rhombohedral ordered GeTe$_{0.25}$Se$_{0.75}$ (R3m, #160); G0W0@r2SCAN; complexity factor of the electrons by G0W0 1.6; electron mass by G0W0, in the lightest direction 0.15 mₑ; electron mass by G0W0, in the heaviest direction 0.30 mₑ; assured complexity factor of the electrons by G0W0 1.6; assured density-of-states mass of the electrons by G0W0 0.32 mₑ
monoclinic Ni$_{2}$(TeO$_{3}$)Cl$_{2}$ (001) surface (P2$_{1}$/m, #11); r2SCAN+U+rVV10; surface energy 0.4 J/m²
monoclinic AgZnGaTe$_{3}$ (Cm, #8); r2SCAN; lattice thermal conductivity along a at 300 K by the Boltzmann equation in r2SCAN 2.84 W/(m K); lattice thermal conductivity along b at 300 K by the Boltzmann equation in r2SCAN 3.49 W/(m K); lattice thermal conductivity along c at 300 K by the Boltzmann equation in r2SCAN 2.70 W/(m K); free path beyond which half of the heat is carried at 300 K by the Boltzmann equation in r2SCAN 103.5 nm; mean lattice thermal conductivity with one isotope of each element at 300 K by the Boltzmann equation in r2SCAN 3.07 W/(m K); share of the heat-carrying phonons' scattering that is by four-phonon collisions at 300 K by the Boltzmann equation in r2SCAN 23.0 %
tetragonal Zr$_{2}$As$_{3}$Se (P4mm, #99); r2SCAN; density 6.89 g/cm³; energy above competing phases 37 meV/atom; states at Fermi level 0.20 per eV per atom
rhombohedral GaSiTe (R$\bar{3}$m, #166); r2SCAN+rVV10; bulk modulus 35 GPa
AgInSnSe4 (I-4); r2SCAN+rVV10; bulk modulus 30 GPa
sulvanite-type Cu$_{3}$VTe$_{4}$; an optimally tuned hybrid with spin-orbit coupling; calculated band gap 1.1 eV
trigonal BaAl$_{2}$Si$_{2}$O$_{8}$ (P$\bar{3}$, #147); r2SCAN; formation energy -3.3 eV per atom; vs experiment: BaAl2Si2O8 (phase not stated): formation enthalpy -4222.1 kJ/mol, or -3.3661 eV/atom (298 K)
tetragonal Bi$_{2}$CoFeO$_{6}$ (P4mm, #99); r2SCAN; formation energy -1.4 eV per atom
orthorhombic ZrFeAl (Amm2, #38); r2SCAN; density 5.96 g/cm³; energy above competing phases 9 meV/atom; cohesive energy 5.05 eV/atom; states at Fermi level 0.64 per eV per atom
CuGaTeO6 (P42nm); r2SCAN+U; largest atomic moment 1.04 μB; magnetisation 0.00 T; lead of parallel spins over the best other order -38 meV per magnetic atom
monoclinic Cu$_{2}$HgSiTe$_{3}$S (Cm, #8); phonons at Γ and the response to a field (r2SCAN); static permittivity, as AMSET was given it 17.1; polar phonon's effective energy 11 meV
tetragonal CaNi$_{2}$Ge$_{2}$ (102) surface (I4/mmm, #139), no spin; r2SCAN; work function 3.6 eV
rhombohedral ZnAl$_{4}$ (R$\bar{3}$m, #166); r2SCAN, from the Fermi surface; mean plasma frequency 10.61 eV
cubic Rb$_{2}$TiTeO$_{6}$ (Fm$\bar{3}$m, #225); r2SCAN+rVV10; shear modulus 121 GPa; Young's modulus 294 GPa
hexagonal Hf$_{2}$TaInC$_{2}$ (P6$_{3}$/mmc, #194); r2SCAN; phonon-limited resistivity at 300 K along the best direction in r2SCAN 14.93 μΩ cm
monoclinic La$_{7}$GeP$_{5}$ (C2/m, #12); r2SCAN+rVV10; shear modulus 35 GPa; Young's modulus 88 GPa
cubic CaRh$_{3}$C (110) surface (Pm$\bar{3}$m, #221); r2SCAN; surface energy 1.8 J/m²
tetragonal ordered Mg$_{0.5}$Zn$_{0.5}$S (P$\bar{4}$m2, #115); HSE06; calculated band gap 3.8 eV
orthorhombic MnFe$_{6}$Sn (110) surface (Cmmm, #65); r2SCAN; surface energy 1.7 J/m²
rhombohedral LaAlO$_{3}$; HSE06; calculated least direct gap 5.52 eV; density 6.55 g/cm³; energy above competing phases -44 meV/atom; vs experiment: band gap 5.6 eV (single crystal, optical measurement), density 6.51 g/cm³ (pseudocubic perovskite, single crystal, 298 K)
Mg3BN3 (P63/mmc), (10-10) surface; r2SCAN; ionization energy 3.8 eV
orthorhombic LaInO3 (Pnma); AMSET without the carriers' screening of phonons (r2SCAN's bands fitted to HSE06's, with spin-orbit coupling); mobility of electrons at 900 K by AMSET 7 cm²/(V s); peak power factor with electrons at 900 K by AMSET 2.3 μW/(cm K²); Seebeck coefficient with 10¹⁹ electrons per cm³ at 900 K by AMSET -317 μV/K; peak figure of merit with electrons at 900 K for an assumed lattice 0.17; mobility of electrons at 900 K by AMSET along the second-best axis 7 cm²/(V s); rate at which polar phonons scatter electrons in the pure crystal at 900 K 522.3 per ps
monoclinic La$_{6}$Al$_{11}$TaO$_{28}$ (C2, #5); HSE06; calculated band gap 5.9 eV
tetragonal TiNi$_{6}$Zn (P4/mmm, #123), compare: mixture; LDA against the same mixture relaxed again; energy in LDA above the mixture of its competing phases -3 meV per atom
orthorhombic CuCdAlS$_{3}$ (C222$_{1}$, #20), carriers: electrons; a model fitted to full electron-phonon transport (PBEsol, on bands fitted to HSE06's); peak power factor with electrons 5.2 μW/(cm K²)
tetragonal Ag$_{2}$CuAsS$_{4}$ (001) surface (I$\bar{4}$, #82); r2SCAN+rVV10; surface energy 0.5 J/m²
monoclinic SiSeS (100) surface (P2$_{1}$/c, #14); r2SCAN+rVV10; ionization energy 6.5 eV
Cu₂MgSiTe₃S (Cm, no. 8); r2SCAN; density 4.90 g/cm³; energy above competing phases 81 meV/atom; cohesive energy 3.43 eV/atom
scheelite HfGeO$_{4}$; r2SCAN+rVV10; bulk modulus 244 GPa; vs experiment: bulk modulus 242 GPa
rhombohedral Ca$_{3}$SnSe$_{4}$ (R$\bar{3}$m, #166), temperature: 600, bands: hse06, carriers: holes, doping: 19; derived from AMSET without the carriers' screening of phonons (r2SCAN's bands fitted to HSE06's, with spin-orbit coupling), and from the phonons' Boltzmann equation (r2SCAN); peak figure of merit with holes at 600 K for the lattice scaled from 300 K 0.124
monoclinic Y$_{3}$Cu$_{2}$Ge$_{4}$ (C2/m, #12); r2SCAN; phonon-limited resistivity at 300 K along the best direction in r2SCAN 33.37 μΩ cm; ratio of the highest to the lowest resistivity by direction in r2SCAN 2.80; phonon-limited resistivity at 77 K by Ziman's formula in r2SCAN 8.10 μΩ cm; rise of the phonon-limited resistivity with temperature at 300 K in r2SCAN 0.355 % per K; Drude lifetime of the electrons at 300 K in r2SCAN 10.1 fs; plasma energy in r2SCAN 3.23 eV